MnNiP (manganese nickel phosphide) (space group P-62m, #189), (0001) in-plane biaxial strain of -1.2% | LDA | net spin moment: 0.61 μB/atom
β-tin nitride, -0.75% [11-20] uniaxial strain | MACE-MPA-0 (machine-learned potential) | V/N: 17.0 Å³/atom
Fe5Ni intermetallic (space group Cmmm, #65), (001) in-plane biaxial strain of -1.5% | PET-OMat-S (machine-learned potential) | strain energy per atom: 5.022 meV/atom | mean in-plane normal stress in the tension-positive convention: -4.778 GPa
NbW3S8 (space group Cm), -1% uniaxial strain along [010] | GFN1-xTB (tight binding) | density of electronic states g(E) within roughly 0.4 eV on either side of the Fermi level: 0.543 states/eV per atom | strain energy per atom: 0.838 meV/atom | stress along the uniaxial loading direction (positive for tension): -1.706 GPa
titanium dioxide (TiO2) (space group P3_221, #154) | PBEsol (remark: without LO-TO splitting) | highest phonon wavenumber at q = 0 (without LO–TO splitting): 975 1/cm; vs experimental value: TiO2 (rutile, P42/mnm): highest zone-centre phonon 826 cm⁻¹ (Raman)
GeSSe, sheet | HSEsol (remark: doubtful: the step to a band edge, which was taken from another method's bands, may not hold here) | IP: 6.36 eV
BaSr2Zr3O9 (barium strontium zirconium oxide) (space group P-3m1, #164) | PBEsol | heat of formation: -3.38 eV/atom
BaAl2TiO6 (barium aluminum titanium oxide) (space group P4/mmm, #123) | LDA | mh* (harmonic average over directions): 1.690 m0
LiAgH2 (lithium silver hydride) (space group Pmn2_1, #31) | PBE | electron effective mass m*: 0.58 m0
rutile-type ZrO2 (space group P42/mnm) | PBE (remark: without LO-TO splitting) | highest phonon wavenumber at q = 0 (without LO–TO splitting): 749 1/cm; vs experimental value: ZrO2 (monoclinic, P21/c): highest zone-centre phonon 757 cm⁻¹ (highest Raman-active mode, Raman spectroscopy)
B1 Ga1 N1 P1 (space group P-6m2, #187), (0001) in-plane biaxial strain of -1.2% | RPBE+D3 | calculated energy gap: 0.36 eV
Pb2HfNbO6 (lead hafnium niobium oxide) (space group P4/mmm, #123), +0.5% [001] uniaxial strain | MACE-MPA-0 (machine-learned potential) | V/N: 14.2 Å³/atom
ordered Zr0.25Ti0.75Si (space group Pm, #6), -2% [010] uniaxial strain | PBE | cell parameter a: 5.114 angstrom | b-axis lattice constant: 3.615 angstrom | unit cell dimension c: 6.737 angstrom | ρ: 4.628 g/cm^3 | mean nearest-neighbour (NN) spacing: 2.504 angstrom | d_min(Ti–first shell): 2.559 angstrom
V7Cr3Si6 (vanadium chromium silicide) (space group P-62m, #189) | PBE | V/N: 13.0 Å³/atom
ordered Mg0.5Zn0.5O (space group R-3m, #166), (0001) in-plane biaxial strain of -1.5% | PBEsol | strain energy per atom: 5.225 meV/atom | mean in-plane normal stress in the tension-positive convention: -5.706 GPa
antiperovskite Na3OCl | r²SCAN | calculated min. direct gap: 2.742 eV
Pb2ZrTiO6 (space group P4/mmm) | PBE | mh* (harmonic average over directions): 0.426 m0
HfTiPtSe6 (hafnium titanium platinum selenide) (space group P3m1, #156) | PBE+D3(BJ) | V/N: 21.8 Å³/atom
Rb4MgNi3F12 (rubidium magnesium nickel fluoride) (space group Cmmm, #65) | PBE+U | V/N: 14.1 Å³/atom
NaCl-type lithium bromide | SCAN | V/N: 20.2 Å³/atom; vs experimental value: volume 20.81 Å³/atom (diffraction)
GeSi9 (space group I-4m2), +0.8% uniaxial strain along [100] | r²SCAN | calculated min. direct gap: 0.624 eV
C54-titanium disilicide, P = 3 GPa | r²SCAN | largest Si–ligand distance in the first coordination shell: 2.771 angstrom | relative volume change: -1.945 %
Mo1 S2 Ta1 Te2 (space group P3m1, #156), P = 2 GPa | PBE+D3(BJ) | calculated energy gap: 0.00 eV
PtRu5 intermetallic (space group P-3m1, #164) | MACE-MPA-0 (machine-learned potential) | Hill-averaged shear modulus GH: 184.9 GPa | E_VRH: 461.5 GPa | c11: 603.2 GPa | c12: 187.1 GPa | c13: 144.5 GPa | c33: 590.2 GPa